Computed values

[r²SCAN+rVV10] trigonal As2I9Sb (space group P3): density = 4.97 g/cm³, energy above competing phases = 11 meV/atom, cohesive energy = 2.08 eV/atom
[r2SCAN] monoclinic Ba2IrKO6 (space group P21/c): magnetic moment = 0.0 μB/atom
[a search for surface states (r²SCAN)] thortveitite-type In2O7Si2, face: (1 1 0), atoms: as cut: calculated part of the gap that surface states fill = 1.24 eV, calculated reach of filled surface states into the gap = 0.31 eV, calculated reach of empty surface states into the gap = 0.93 eV
[HSE06] CaCe2UO8 (space group I4/mmm): formation energy = -3.4 eV/atom
[r2SCAN] Zn2Ge3O8 (space group P4332): volume = 11 Å³/atom [experiment: volume = 10.65 Å³/atom (diffraction)]
[HSE06] orthorhombic FeSi2 (space group Cmce): calculated band gap = 1.6 eV [experiment: band gap = 0.87 eV (β, pseudo-direct, approximate)]
[r2SCAN] La2O3 (space group P63mc): shear modulus = 34 GPa, Young's modulus = 93 GPa
[RPBE] rhombohedral O12Sr7Ta2(10-10) surface (space group R32): adsorption energy of C by RPBE = 4.17 eV
[LDA against the same mixture relaxed again] monoclinic CaHf7S12 (space group C2/m), compare: mixture: energy in LDA above the mixture of its competing phases = 18 meV per atom
[r²SCAN+U] Y2Mn2O7 (space group Fd-3m): density = 5.45 g/cm³, energy above competing phases = -54 meV/atom
[HSE06] monoclinic Nb3O8Rb (space group P21/m): calculated least direct gap = 4.25 eV, calculated band gap with spin-orbit coupling = 3.96 eV, density = 4.34 g/cm³, energy above competing phases = 24 meV/atom
[r2SCAN] tetragonal FePrSi (space group P4/nmm) (remark: 4f levels left out): calculated band gap = 0.0 eV
[r2SCAN] triclinic Al3CuLa4O12 (space group P-1): largest atomic moment = 1.05 μB, magnetisation = 0.00 T, lead of parallel spins over the best other order = -5 meV per magnetic atom
[r²SCAN+U] monoclinic Ba8GeMo7O32 (space group P2): largest atomic moment = 0.52 μB, magnetisation = 0.03 T, lead of parallel spins over the best other order = 2 meV per magnetic atom
[r²SCAN+rVV10] SrBi2O4 (space group P21/m): volume = 18 Å³/atom
[r2SCAN] BeCdSi2As4 (space group I-4): magnetic moment = 0.0 μB/atom
[r²SCAN+rVV10] rhombohedral Be6H12Hg (space group R-3): density-of-states mass of the electrons = 2.67 mₑ, density-of-states mass of the holes = 3.96 mₑ, electrons' least distance to the next band, among the states near their edge = 0.56 eV, electron mass in the lightest direction = 0.40 mₑ, electron mass in the heaviest direction = 0.81 mₑ, distance from the electrons' edge to the other spin's = 0.00 eV
[RPBE] RhTe2 (space group Pa-3), (100) surface, slab: large: adsorption energy of OH by RPBE = 0.83 eV, adsorption energy of OOH by RPBE = 3.98 eV, adsorption energy of OH less that of OOH by RPBE = -3.14 eV
[DD-r²SCANH with spin-orbit coupling] tetragonal BiLiOTe (space group P4/nmm): excess of the least direct gap over the band gap by DD-r2SCANH = 0.08 eV
[r²SCAN+rVV10] InGa2Hf3Se9 (space group P-31m): magnetic moment = 0.0 μB/atom
[r2SCAN] orthorhombic Cu2Ir2Zn3 (space group Ibam): volume = 13 Å³/atom
[r2SCAN] wurtzite InN (space group P63mc), (10-10) surface: ionization potential = 5.2 eV
[r2SCAN] Ni9BC4N (space group P3m1): density = 6.91 g/cm³, energy above competing phases = 90 meV/atom, cohesive energy = 5.65 eV/atom, states at Fermi level = 0.65 per eV per atom
[the study of a defect in DD-RSH-CAM (with r²SCAN+rVV10's lattice and size correction)] hexagonal As2CdO6 (space group P63/mcm), H_i: formation energy of interstitial H⁺ at the valence-band top, from H2 gas, by DD-RSH-CAM = -3.77 eV